{"formula": "Ni5Au", "sg": "C2/m", "case": "at 16 GPa", "xc": "GGA-PBEsol", "net magnetization [μ_B/atom]": 0.47}
{"formula": "CdMg3O4", "sg": "Pmmm", "xc": "MVS", "calculated E_g [eV]": 2.89}
{"formula": "Pt2Si3", "sg": "P6_3/mmc", "xc": "AM05", "density of electronic states g(E) within roughly 0.2 eV on either side of the Fermi level [states/eV per atom]": 0.281}
{"formula": "UCdO4", "sg": "R-3m", "case": "+3% biaxial strain in the (0001) plane", "xc": "GGA-PBEsol", "volume per atom [Å3/atom]": 12.6, "lab value": "unstrained UCdO4 (Cmmm): volume = 14.09 Å³/atom (diffraction)"}
{"formula": "GaNa2H5", "sg": "P4/mmm", "xc": "GGA-PBEsol", "remark": "without LO-TO splitting", "highest Γ-point phonon frequency [cm⁻¹]": 1682}
{"formula": "ScRu2BP", "sg": "Cmcm", "xc": "HISS", "calculated E_g [eV]": 0.00}
{"formula": "Sn2Cu4Te5S", "sg": "Cm", "xc": "MACE-MPA-0 (machine-learned potential)", "G_Hill [GPa]": 6.06, "modulus of elasticity (Hill average) [GPa]": 16.31, "ν_H": 0.345, "isotropic aggregate V_P [km s⁻¹]": 2.113, "polycrystalline transverse sound velocity [km s⁻¹]": 1.028, "Θ_D (elastic) [K]": 113.2}
{"formula": "Al3B4P5As2", "sg": "Imm2", "xc": "GGA-PBEsol", "enthalpy of formation [eV atom⁻¹]": -0.21}